At the GFN1-xTB (tight binding) level, Ge3Si (P-4m2) (+1% uniaxial strain along [001]) shows a V/N of 24 Å³/atom.
According to PBE0@PBE, tetragonal lutetium tantalum oxide (LuTaO4) (P-4m2, no. 115) has a computed lowest direct bandgap of 5.706 eV.
At the GGA-PBE level, tetragonal Y-Mn-Ga compound YMnGa3 (P4/mmm, no. 123) shows a largest atomic spin magnetic moment of 2.940 Bohr magnetons.
At the MACE-MPA-0 (machine-learned potential) level, hexagonal tantalum aluminum carbide (Ta2Al3C4) (P6_3/mmc, no. 194) shows a V/N of 11 Å³/atom.
According to MACE-MPA-0 (machine-learned potential), tetragonal RbMg2AsSe (I-4m2, no. 119) has a V/N of 33 Å³/atom.
According to GGA-PBE, orthorhombic niobium titanium silicide (NbTi3Si4) (Pmmm, no. 47) (remark: doubtful: it includes the strain energy of another functional's geometry) has a ΔE_f of -0.5 eV/atom.
According to HSE06@PBE, a sheet of In3GaTe4 (remark: doubtful) has an electron affinity (EA) of 3.7 eV.
As measured, HgS (F-43m) has a volume of 25.05 Å³/atom (diffraction). According to GGA-PBE, NaCl-type HgS has a V/N of 22 Å³/atom.
At the LDA level, hexagonal InBN2 (P-62m, no. 189) (remark: doubtful) shows a hole effective mass (harmonic mean over directions) of 0.675 m_e.
At the LDA level, tetragonal hafnium zirconium titanium oxide (Hf2ZrTiO8) (P-42m, no. 111) (+1.5% axial strain in the [100] direction) (remark: doubtful) shows a hole effective mass (harmonic mean over directions) of 2.323 m_e.
At the PET-OMAD-S (machine-learned potential) level, tetragonal Ge3C (P-4m2, no. 115) shows a ΔE_f of 0.5 eV/atom.
According to r²SCAN, AuNiPdSn (P3m1) (-1.2% biaxial strain in the (11-20) plane) has a computed band-gap energy of 0.0 eV.
At the GGA-PBEsol level, rhombohedral lithium vanadium oxide (Li8VO6) (R-3, no. 148) ((0001) in-plane biaxial strain of +2%) (remark: doubtful) shows a DOS near E_F (about ±0.4 eV) of 0.243 states/eV per atom and a spin polarization around the Fermi energy of 99.93 %.
When In0.5Ga0.5N (alloy, wurtzite, P63mc) is measured, the band gap is 1.75 eV (film, 295 K, optical absorption). According to GW (G0W0@PBE), InGaN2 (P3m1) has a computed band-gap energy of 1.0 eV.
At the GGA-PBE level, orthorhombic Ta-Mo compound TaMo2 (Fmmm, no. 69) ((001) in-plane biaxial strain of +1.5%) shows a V/N of 17 Å³/atom.
When ZrN (Fm-3m) is measured, the volume is 11.99 Å³/atom (diffraction). According to SevenNet-l3i5 (machine-learned potential), rock-salt ZrN has a V/N of 12 Å³/atom.